We ran r²SCAN on dizirconium silicide (Zr$_2$Si) (space group I4/mcm, no. 140) and found that its average volume per atom is 19 Å³ per atom. In the lab, Zr2Si (I4/mcm) shows a volume of 19.39 Å³/atom (diffraction).